formula & space group & system & theory & remark & result & lab value \\
\hline
SiGe & Cm, monoclinic & - & PET-MAD-S 1.6 (machine-learned potential) & - & isotropic average of the lattice thermal conductivity tensor at 300 K 43.90 W/mK; lattice thermal conductivity (κ$_{xx}$ + κ$_{yy}$ + κ$_{zz}$)/3 at 300 K with one isotope per element 49.63 W/mK & - \\
Sn$_4$S$_7$Se & R3m, rhombohedral & at a pressure of 4.5 GPa & PET-OMat-S (machine-learned potential) & - & isotropic average of the lattice thermal conductivity tensor at 300 K 7.210 W/mK; lattice thermal conductivity κ$_⊥$ (normal to c) at 300 K 7.009 W/mK; c-axis phonon thermal conductivity κ$_{ph}$ at T = 300 K 7.612 W/mK; lattice thermal conductivity (κ$_{xx}$ + κ$_{yy}$ + κ$_{zz}$)/3 at 300 K with one isotope per element 7.368 W/mK & - \\
MgTe & Fm-3m, cubic & (111) biaxial strain, ε = +1.5% & PBEsol & - & isotropic average of the lattice thermal conductivity tensor at 300 K 4.117 W/mK; lattice thermal conductivity κ$_⊥$ (normal to c) at 300 K 3.926 W/mK; c-axis phonon thermal conductivity κ$_{ph}$ at T = 300 K 4.499 W/mK; lattice thermal conductivity (κ$_{xx}$ + κ$_{yy}$ + κ$_{zz}$)/3 at 300 K with one isotope per element 4.184 W/mK & - \\
In$_5$Ga$_2$As$_3$Bi$_4$ & R3m, rhombohedral & - & r²SCAN & doubtful; metallic, and in good metals electrons carry most of the heat; the lattice part leaves out scattering by electrons, so may be too high & isotropic average of the lattice thermal conductivity tensor at 300 K 2.105 W/mK; lattice thermal conductivity κ$_⊥$ (normal to c) at 300 K 2.394 W/mK; lattice thermal conductivity (κ$_{xx}$ + κ$_{yy}$ + κ$_{zz}$)/3 at 300 K with one isotope per element 2.108 W/mK & - \\
4H-ZnS & - & under uniaxial strain of +0.8% in the [0001] direction & PET-OMAD-S (machine-learned potential) & - & isotropic average of the lattice thermal conductivity tensor at 300 K 36.06 W/mK; lattice thermal conductivity κ$_⊥$ (normal to c) at 300 K 36.99 W/mK; c-axis phonon thermal conductivity κ$_{ph}$ at T = 300 K 34.19 W/mK; lattice thermal conductivity (κ$_{xx}$ + κ$_{yy}$ + κ$_{zz}$)/3 at 300 K with one isotope per element 40.43 W/mK & unstrained ZnS (F-43m): thermal conductivity = 27 W/(m K) (300 K); unstrained ZnS (phase not stated): thermal conductivity = 27 W/(m K) (polycrystal, CVD, multispectral grade); unstrained ZnS (wurtzite, P63mc): thermal conductivity = 27 W/(m K) (in the basal plane) \\
SrMgS2O8 & R-3 & - & r²SCAN & doubtful: two programs disagree under PBEsol & isotropic average of the lattice thermal conductivity tensor at 300 K 2.175 W/mK; lattice thermal conductivity κ$_⊥$ (normal to c) at 300 K 2.472 W/mK; c-axis phonon thermal conductivity κ$_{ph}$ at T = 300 K 1.581 W/mK; lattice thermal conductivity (κ$_{xx}$ + κ$_{yy}$ + κ$_{zz}$)/3 at 300 K with one isotope per element 2.183 W/mK & - \\
SrAl$_2$Se$_4$ & Cccm, orthorhombic & - & PET-OMat-S (machine-learned potential) & - & isotropic average of the lattice thermal conductivity tensor at 300 K 1.818 W/mK; lattice thermal conductivity (κ$_{xx}$ + κ$_{yy}$ + κ$_{zz}$)/3 at 300 K with one isotope per element 1.848 W/mK & - \\
rosiaite-type SrSb$_2$O$_6$ & - & - & PET-OMat-S+D3(BJ) (machine-learned potential) & - & isotropic average of the lattice thermal conductivity tensor at 300 K 9.525 W/mK; lattice thermal conductivity κ$_⊥$ (normal to c) at 300 K 11.79 W/mK; c-axis phonon thermal conductivity κ$_{ph}$ at T = 300 K 4.990 W/mK; lattice thermal conductivity (κ$_{xx}$ + κ$_{yy}$ + κ$_{zz}$)/3 at 300 K with one isotope per element 9.576 W/mK & - \\